DFT results

HSE06 predicts that Rb2HfF6 [P-3m1] has a computed least direct gap of 9.55 eV.
HSE06 predicts that LiTaO2 [R3m] has a computed least direct gap of 2.75 eV.
r2SCAN gives a (012) slab of Mn3Co2O8 [Pmn2_1] (remark: may be polar) a surface energy of 1.27 J/m2.
HSE06 predicts that MgSb2O6 [C2/m] has a computed band gap of 3.15 eV. In the lab, MgSb2O6 (P42/mnm) shows a band gap of 4.05 eV (powder, UV-vis diffuse reflectance).